{"formula": "GaAlPt10As2", "sg": "I4/mmm", "case": "on the lattice of Ni10AlGaAs2", "xc": "GGA-PBEsol", "N(E) within ~0.4 eV of EF [states/eV per atom]": 0.124}
{"formula": "Ba2SrY3Ag3Sn3", "sg": "Imm2", "case": "+1% biaxial strain in the (100) plane", "xc": "r²SCAN", "N(E) within ~0.4 eV of EF [states/eV per atom]": 0.525, "strain energy [meV/atom]": 1.093, "mean in-plane stress σ∥ (positive = tensile) [GPa]": 0.639}
{"formula": "C4H6Te4", "sg": "P2_1/c", "xc": "r2SCAN+D3(BJ)", "N(E) within ~0.4 eV of EF [states/eV per atom]": 0.113, "isotropic Poisson ratio (VRH)": 0.276}
{"formula": "SnMnSe4", "sg": "P2/m", "case": "spins up-up-down-down", "xc": "HSE", "N(E) within ~0.4 eV of EF [states/eV per atom]": 0.173, "highest spin moment of any atom [μB]": 3.695}
{"formula": "Sn9Si7", "sg": "P3m1", "case": "-0.75% biaxial strain in the (0001) plane", "xc": "r²SCAN", "N(E) within ~0.4 eV of EF [states/eV per atom]": 0.152, "strain energy [meV/atom]": 1.257, "mean in-plane stress σ∥ (positive = tensile) [GPa]": -0.954}
{"formula": "YSi3", "sg": "I4/mmm", "xc": "AM05", "N(E) within ~0.4 eV of EF [states/eV per atom]": 0.374}
{"formula": "Al2B4SbAs5", "sg": "Cm", "xc": "GGA-PBEsol", "N(E) within ~0.4 eV of EF [states/eV per atom]": 0.157}
{"formula": "R-phase TiNi", "sg": "P-3", "case": "-2% biaxial strain in the (0001) plane", "xc": "HSE", "N(E) within ~0.4 eV of EF [states/eV per atom]": 0.669}
{"formula": "NbPd6Cu", "sg": "Amm2", "case": "+1% biaxial strain in the (010) plane", "xc": "r²SCAN", "N(E) within ~0.4 eV of EF [states/eV per atom]": 0.699, "strain energy [meV/atom]": 2.899, "mean in-plane stress σ∥ (positive = tensile) [GPa]": 3.076}
{"formula": "Sc6As4SeS", "sg": "C2", "xc": "vdW-DF3-opt1", "N(E) within ~0.4 eV of EF [states/eV per atom]": 0.347}
{"formula": "BiSn2Ag6Ni3", "sg": "P3m1", "xc": "HSE03", "N(E) within ~0.4 eV of EF [states/eV per atom]": 0.305}
{"formula": "Fe6HfGe6", "sg": "P6/mmm", "xc": "GGA-PBEsol", "N(E) within ~0.4 eV of EF [states/eV per atom]": 0.980, "near-EF spin polarization [%]": -39.92, "highest spin moment of any atom [μB]": 1.333, "experiment": "ordered moment 1.9 μB (for Fe, powder neutron diffraction at low temperature)"}
{"formula": "Ta4MoSi3C8", "sg": "P3m1", "xc": "GGA-PBEsol", "N(E) within ~0.4 eV of EF [states/eV per atom]": 0.424}
{"formula": "W3VO8", "sg": "Immm", "case": "-3.6% uniaxial strain along [001]", "xc": "SCAN+rVV10", "N(E) within ~0.4 eV of EF [states/eV per atom]": 0.311, "near-EF spin polarization [%]": -19.86, "highest spin moment of any atom [μB]": 1.853}
{"formula": "AgNi2S4", "sg": "P2/m", "case": "-2.4% biaxial strain in the (001) plane, other dimensions held", "xc": "HSE", "N(E) within ~0.4 eV of EF [states/eV per atom]": 0.110}
{"formula": "Sn6Se5S", "sg": "P-62m", "xc": "MGGAC", "N(E) within ~0.4 eV of EF [states/eV per atom]": 0.148}
{"formula": "GaAlCo4Nb2", "sg": "I-4m2", "xc": "GGA-PBEsol", "N(E) within ~0.4 eV of EF [states/eV per atom]": 0.763, "relative energy taking the P4/mmm atomic ordering with 100% unlike-species pairs as zero [meV/atom]": 103.4}
{"formula": "Ga2In4N3As3", "sg": "P3m1", "case": "+2.25% biaxial strain in the (0001) plane", "xc": "GGA-PBEsol", "N(E) within ~0.4 eV of EF [states/eV per atom]": 0.142, "strain energy [meV/atom]": 8.420, "mean in-plane stress σ∥ (positive = tensile) [GPa]": 3.071}
{"formula": "AgLa4S7", "sg": "C2/m", "case": "+2.4% biaxial strain in the (010) plane", "xc": "GGA-PBEsol", "remark": "doubtful: a missing or small moment may come from starting with too little spin, or none", "N(E) within ~0.4 eV of EF [states/eV per atom]": 0.060}
{"formula": "Pb4GeSi7", "sg": "P3m1", "case": "at 4 GPa", "xc": "TASK", "remark": "doubtful: the cell's symmetry or starting geometry may have kept it from a lower structure", "N(E) within ~0.4 eV of EF [states/eV per atom]": 0.360}
{"formula": "ReWZr2S8", "sg": "Pmm2", "case": "+4.5% shear strain between [100] and [001]", "xc": "r2SCAN+rVV10", "N(E) within ~0.4 eV of EF [states/eV per atom]": 0.347, "strain energy [meV/atom]": 5.597, "shearing stress (τ) [GPa]": 2.017}
{"formula": "Y3Al", "sg": "Pm-3m", "xc": "optB86b-vdW+U+SOC", "N(E) within ~0.4 eV of EF [states/eV per atom]": 1.084}
{"formula": "Sn2InPd3", "sg": "P6_3/mmc", "xc": "r²SCAN", "N(E) within ~0.4 eV of EF [states/eV per atom]": 0.488}
{"formula": "Hf6NO", "sg": "R-3", "xc": "HSE", "N(E) within ~0.4 eV of EF [states/eV per atom]": 0.339}
{"formula": "Rh3CrCa2", "sg": "R-3m", "xc": "r²SCAN", "N(E) within ~0.4 eV of EF [states/eV per atom]": 0.634, "highest spin moment of any atom [μB]": 2.953}
{"formula": "BiZr2Y2Sb", "sg": "Cmmm", "xc": "r²SCAN", "N(E) within ~0.4 eV of EF [states/eV per atom]": 0.906, "energy relative to the ordered Cmcm structure [meV/atom]": -0.617}
{"formula": "Ti2MgO4", "sg": "Fd-3m", "case": "-2.4% biaxial strain in the (111) plane", "xc": "SOGGA", "N(E) within ~0.4 eV of EF [states/eV per atom]": 0.557, "strain energy [meV/atom]": 10.77, "mean in-plane stress σ∥ (positive = tensile) [GPa]": -6.578}
{"formula": "Ga12AuPtSr2", "sg": "I4/mmm", "case": "+3% biaxial strain in the (100) plane, other dimensions held", "xc": "LDA", "N(E) within ~0.4 eV of EF [states/eV per atom]": 0.315}
{"formula": "Al8Cu3Ti", "sg": "C222", "case": "at 12 GPa", "xc": "GGA-PBEsol", "N(E) within ~0.4 eV of EF [states/eV per atom]": 0.381}
{"formula": "RuInO4", "sg": "P21/c", "xc": "mBEEF", "N(E) within ~0.4 eV of EF [states/eV per atom]": 0.231, "near-EF spin polarization [%]": 44.31, "highest spin moment of any atom [μB]": 1.916}
{"formula": "Cd4MnPd5", "sg": "P4/mmm", "case": "spins alternating (110) planes", "xc": "r²SCAN", "N(E) within ~0.4 eV of EF [states/eV per atom]": 0.286, "highest spin moment of any atom [μB]": 4.007}
{"formula": "La6PAs5", "sg": "C2/m", "case": "+1.5% shear strain between [001] and [010]", "xc": "BEEF-vdW", "N(E) within ~0.4 eV of EF [states/eV per atom]": 0.136, "strain energy [meV/atom]": 0.849, "shearing stress (τ) [GPa]": 0.608}